Calculated properties

GGA-PBE run on BaPt2(111) surface (Fd-3m) finished: surface energy σ = 0.8 J m-2
GGA-PBE run on BaRu2Si2 (I4/mmm) finished: density = 6.32 g cm⁻³, E_hull (compound itself excluded from the hull) = 29 meV atom⁻¹, cohesive energy = 5.51 eV atom⁻¹, density of states at the Fermi level = 0.36 per eV per atom
r²SCAN run on Pb5Sn4Te10 (C2/m) finished: cell volume per atom = 34 Å3/atom
HSE06+D3 run on CsAs4O6F (P6/mmm) finished: cell volume per atom = 18 Å3/atom
r2SCAN+rVV10 run on SrPbSnF6 (P-1) finished: computed band gap Eg = 3.6 eV
PBE0 run on Sc3GaO6 (R-3) finished: computed band gap Eg = 7.0 eV
DD-r2SCANH run on LiSi11BO24 (P1) finished: computed band gap Eg = 10.5 eV
optB86b-vdW run on TlAs4O6Br (P6/mmm) finished: cell volume per atom = 18 Å3/atom
r²SCAN run on ReO3-type ScF3(100) surface, differently terminated (remark: may be polar) finished: surface energy σ = 2.1 J m-2
r2SCAN+D4 run on GeS3Cl (R32) finished: density = 2.33 g cm⁻³
HSE06+D3 run on γ-CuI (F-43m) finished: cell volume per atom = 27 Å3/atom [lab value: volume = 27.74 Å³/atom (diffraction)]
r2SCAN+rVV10 run on KHf3Sb2 (P4/mmm) finished: E_f = -0.5 eV atom⁻¹
r2SCAN+rVV10 run on MnIBr (P2221) finished: cell volume per atom = 34 Å3/atom
r²SCAN run on SrCaZnF6 (Cmcm) finished: cell volume per atom = 13 Å3/atom
r²SCAN run on Th3Ni6H (R32) finished: net spin moment = 0.0 μ_B/atom
r²SCAN run on Cs2Pd3Bi (R-3m) finished: cell volume per atom = 26 Å3/atom